Calculations on Rh (Fm-3m) (+2.4% uniaxial strain along [111]) with PBEsol yield an electronic density of states near the Fermi level (within about 0.2 eV) of 1.333 states/eV per atom, an average Fermi velocity of 5.965 10⁵ m/s, a ΔE vs. the undeformed cell of 12.07 meV/atom and a uniaxial stress (tension positive) of 11.73 GPa.

With PBEsol+DMFT, we obtain for C6H23N3NiO7S (P-1) a largest persistent d-electron local moment in the paramagnet of 1.863 μ_B and a maximum equal-time d-shell moment of 1.900 μ_B.

With r2SCAN+SOC, we obtain for Sc4SbS2 (Cmcm) (under biaxial strain of -4.5% in the (001) plane) an electronic density of states near the Fermi level (within about 0.4 eV) of 0.522 states/eV per atom.

With SCAN+rVV10, we obtain for PdCuAuIn (Pmmm) an electronic density of states near the Fermi level (within about 0.2 eV) of 0.369 states/eV per atom and an average Fermi velocity of 7.689 10⁵ m/s.

With r2SCAN, we obtain for TaCoAg (Cmcm) (+1.6% [010] uniaxial strain) a V/N of 15.4 Å3/atom.

Calculations on La2PtP2 (P63/mmc) with SevenNet-l3i5 (machine-learned potential) yield an elastic modulus C44 of 35.14 GPa, a VRH Poisson's ratio of 0.364, a polycrystalline longitudinal elastic wave velocity vl of 4.140 km/s, a transverse elastic wave velocity in the polycrystal of 1.915 km/s and a Debye temperature ΘD from the average sound velocity of 222.8 K.

With rVV10, we obtain for C16H11ClO (P1) a V/N of 9.9 Å3/atom. In the lab, it shows a volume of 10.22 Å³/atom (100 K, diffraction).

With HSE06+D3(BJ), we obtain for AsSb (P21/m) (remark: doubtful: it includes the strain energy of another functional's geometry) an enthalpy of formation of 0.15 eV atom⁻¹.

With PBEsol, we obtain for Au6Ge5 (C2/m) a mean distance between the Ge site and its first-shell neighbors of 2.862 Å.

Calculations on carbon bisulfide (Pnma) with HSE06+D3 yield a calculated band gap of 4.17 eV.

Calculations on neptunium disilicide (C2/c) ((001)-plane biaxial strain: +4.5%, cell clamped out of plane) with LDA yield a magnetic moment of 0.00 μB/atom.

Calculations on Hf4MnRh3 (P4/mmm) (+2.4% [110] uniaxial strain) with rev-vdW-DF2 yield an electronic density of states near the Fermi level (within about 0.2 eV) of 0.608 states/eV per atom.

Calculations on FePt3B4 (Pmm2) with r2SCAN yield an electronic density of states near the Fermi level (within about 0.2 eV) of 0.323 states/eV per atom, a DOS spin polarization near EF of -6.36 % and a maximum spin magnetic moment on a single atom of 1.837 μ_B.

With r2SCAN, we obtain for zinc metasilicate (R32) a V/N of 8.9 Å3/atom. In experiments on ZnSiO3 (C2/c), the volume is 11.05 Å³/atom (diffraction).

Calculations on Cs2YScS4 (P-3m1) with SevenNet-l3i5 (machine-learned potential) yield a Hill-averaged shear modulus GH of 23.18 GPa, a polycrystalline Young's modulus (Hill) of 58.85 GPa, an elastic modulus C11 of 73.80 GPa, an elastic modulus C12 of 26.71 GPa, an elastic modulus C13 of 24.56 GPa and an elastic modulus C33 of 83.50 GPa.

With HSE06, we obtain for LaCdPS (R-3m) a calculated band gap of 1.46 eV.